Computed values

Compound & Symmetry & Case & Method & Remark & Result & measured \\
\hline
Cd3GeI8 & R-3m & +1% (0001) biaxial strain, out-of-plane dimension fixed & HSE06 & - & theoretical band gap 2.53 eV & - \\
ordered In0.25Ga0.75As0.5Sb0.25P0.25 & Pm & - & r2SCAN & - & mean distance from Sb to its 4 nearest neighbours 2.622 Å; mean distance from P to its 4 nearest neighbours 2.476 Å & - \\
FeNiSi8 & Cmmm & - & HSE06 & - & density of states within about 0.2 eV of the Fermi level 0.162 states/eV per atom & - \\
Rb2KTcO4 & I-4 & under 2.5 GPa & r2SCAN & - & volume 18.7 Å³ per atom & - \\
lithium zinc thiophosphate (LiZnPS4) & I-4 & - & PBEsol & - & volume 20.8 Å³ per atom & volume = 20.96 Å³/atom (diffraction) \\
Ti3CuAl2 & P4/mmm & - & optPBE-vdW & - & bulk modulus 116 GPa & - \\
ordered Ba0.75Sr0.25HN & Imm2 & - & r2SCAN & - & electron effective mass 0.36 electron masses & - \\
CsCuSe & Cmcm & ε = +2.4% along [100], all other strain components zero & HSE06 & - & theoretical band gap 2.71 eV & - \\
Cr2FeAl & Pmmm & biaxial ε_∥ = -1.2%, (001) plane & PBEsol & doubtful & density of states within about 0.2 eV of the Fermi level 0.933 states/eV per atom; mean Fermi velocity 2.388 10⁵ m/s; spin polarisation near the Fermi level -41.34 %; largest spin moment on one atom 1.126 μB; energy relative to the unstrained cell 4.222 meV/atom; mean in-plane stress, positive in tension -4.701 GPa & - \\
BaSr2Cu6Ga3 & C2/m & - & r2SCAN & - & highest zone-centre vibration of the computed cell 226.5 cm⁻¹; energy of mixing from BaCu2Ga and SrCu2Ga in the R-3m structure 3.631 meV/atom & - \\
yttrium orthoaluminate (YAlO3) & Imma & -2% [100] uniaxial strain & PET-MAD-S 1.6 (machine-learned potential) & - & volume 10.0 Å³ per atom & unstrained YAlO3 (P63/mmc): volume = 12.34 Å³/atom (diffraction) \\
BaBiAsO6 & P312 & - & r2SCAN & doubtful & hole mass (harmonic mean over directions) 5.713 m_e & - \\
MoRh6Sn & P4/mmm & on the lattice of MoRh6Ga & PBEsol & - & phonon-limited resistivity at 300 K 12.7 μΩ cm & - \\
TiMo5 & Cmmm & - & r2SCAN & - & theoretical band gap 0.00 eV & - \\
wurtzite cadmium sulphide & - & -1.5% [1-100] uniaxial strain & PBEsol0 & - & theoretical smallest direct gap 2.429 eV & unstrained CdS (P63mc): band gap = 2.4 eV (bulk) \\
Zn2Ge2P3Sb & C2 & - & PET-OMat-S+D3(BJ) (machine-learned potential) & - & lowest optical phonon at the zone centre (negative if imaginary) 74.62 cm⁻¹ & - \\
ordered Ge0.5Si5.5C & R3m & -0.8% [0001] uniaxial strain & HSE06 & - & volume 17.3 Å³ per atom & - \\
ZnCdGeSe4 & I-4 & - & PBEsol & - & longitudinal speed of sound in a polycrystal 3.278 km/s; transverse speed of sound in a polycrystal 1.801 km/s; elastic Debye temperature 202.6 K & - \\
LuZr3N4 & Cmmm & - & PBEsol & - & formation energy -1.95 eV per atom & - \\
SrCaMgAsP & Cmc2_1 & - & PBEsol & - & longitudinal speed of sound in a polycrystal 5.120 km/s; transverse speed of sound in a polycrystal 3.071 km/s; elastic Debye temperature 346.6 K & - \\
Mg3Pd2CuGa3 & P-62m & - & PET-OMat-S (machine-learned potential) & without LO-TO splitting & highest zone-center phonon 264 cm⁻¹ & - \\
O & P42/mnm & at 3 GPa & HISS & - & theoretical band gap 4.36 eV & - \\
CuRuCo4Ni4 & P2/m & - & HSE06 & doubtful: the cell isn't fully relaxed & density of states within about 0.4 eV of the Fermi level 0.306 states/eV per atom; spin polarisation near the Fermi level -25.97 %; largest spin moment on one atom 2.190 μB; energy of mixing from RuCo2Ni2 and CuCo2Ni2 in the R-3m structure 12.09 meV/atom & - \\
Ti2TaNbGe2 & P-4m2 & - & PBEsol & doubtful: the cell is unstable against strain in DFT & elastic constant C11 175.8 GPa; elastic constant C12 203.2 GPa; elastic constant C13 84.07 GPa; elastic constant C33 331.8 GPa; elastic constant C44 62.96 GPa & - \\